hybrid DFT (HSE06) gives Y3GaAlN5 [No. 160] (remark: doubtful) a hole effective mass (harmonic mean over directions) of 0.784 m_0.
SevenNet-0 (machine-learned potential) predicts that GeBiF5 [No. 15] has a lowest zone-center optical phonon frequency (negative if imaginary) of -150.1 cm⁻¹.
rSCAN gives NaAuSe [No. 216] a ΔHf of -0.51 eV per atom.
DFT-PBEsol predicts that BaRhGa [No. 129] (remark: doubtful) has a c of 7.932 angstrom and a ⟨dNN⟩ (Ba site, 9-fold coordination) of 3.337 angstrom.
DFT (r2SCAN) gives Ca3NAs [No. 194] (remark: without LO-TO splitting) a highest phonon wavenumber at q = 0 (without LO–TO splitting) of 641 cm⁻¹.
MACE-MPA-0 (machine-learned potential) predicts that Zr2Co [I4/mcm] has an atomic volume of 18.5 Å^3/atom. As measured, Zr2Co (I4/mcm) has a volume of 18.62 Å³/atom (diffraction).
PET-MAD-S 1.6 (machine-learned potential) predicts that Ca4AuCu [No. 97] has a ΔHf of -0.31 eV per atom.
DFT (r2SCAN) gives ScRhPt2 [No. 123] (under uniaxial strain of -2% in the [100] direction) an atomic volume of 15.3 Å^3/atom.
rMS-RPBEl gives L10 PdCu a ΔHf of -0.11 eV per atom. In experiments on PdCu (Pm-3m), the formation enthalpy is -25.3 kJ/mol.
DFT-PBEsol gives LiBiCl6 [P312] a Voigt–Reuss–Hill shear modulus of 7.18 GPa, an E_VRH of 18.78 GPa, an elastic constant C11 of 28.37 GPa, an elastic constant C12 of 11.38 GPa and an elastic constant C13 of 8.28 GPa.
hybrid DFT (HSE06) predicts that inverse perovskite Sr3SnO (remark: without LO-TO splitting) has a highest phonon wavenumber at q = 0 (without LO–TO splitting) of 244 cm⁻¹.
hybrid DFT (HSE06) gives LaFe2C2 [I4/mmm] (+3% biaxial strain in the (001) plane) a D(E) averaged from about 0.2 eV below to about 0.2 eV above EF of 0.293 states/eV per atom, a strain energy of 28.37 meV/atom and a direction-averaged in-plane stress σip (positive for tension) of 12.42 GPa.
PBEsol+DMFT predicts that CoNi5 [No. 123] has a maximum dynamically screened moment of a d shell in the paramagnetic state of 1.162 μB, a largest instantaneous d-electron local moment of 1.724 μB and a mass enhancement m*/m of 2.415.
DFT-PBEsol predicts that RbAgSiF6 [No. 149] has an electron effective mass m* of 0.67 m_0.
hybrid DFT (HSE06) gives Ag4Si [No. 229] a ΔHf of 0.17 eV per atom.
DFT (LDA) predicts that Nb2Ge [No. 189] has a D(E) averaged from about 0.2 eV below to about 0.2 eV above EF of 0.963 states/eV per atom.
DFT (r2SCAN) gives In2GaBBi2Sb2 [No. 25] a ΔHf of 0.15 eV per atom.
PET-OMat-S (machine-learned potential) gives Nb4WCN4 [No. 187] (remark: without LO-TO splitting) a highest phonon wavenumber at q = 0 (without LO–TO splitting) of 683 cm⁻¹.
DFT (r2SCAN) gives Mg2AgInSe4 [No. 121] (external pressure of 4 GPa) an atomic volume of 25.3 Å^3/atom.
PET-OMAD-S (machine-learned potential) gives Cs2HgSiSe4 [No. 82] (remark: without LO-TO splitting) a highest phonon wavenumber at q = 0 (without LO–TO splitting) of 396 cm⁻¹.
PBEsol+D3(BJ)-ATM predicts that AuI [C2/m] has an atomic volume of 31.7 Å^3/atom. In the lab, AuI (P42/ncm) shows a volume of 32.48 Å³/atom (diffraction).
HSE06+D3 gives Pb2MgI6 [P-31m] a computed lowest direct bandgap of 3.241 eV.
DFT-PBEsol predicts that ScIn2AlN4 [No. 38] has a ΔHf of -0.76 eV per atom.
DFT (r2SCAN) predicts that CuNbO3 [No. 12] ((100) biaxial strain, ε∥ = +3%, ε⊥ = 0) has a computed Eg of 1.16 eV. Experimentally, unstrained CuNbO3 (C2/m) has a band gap of 2.0 eV (approximate value).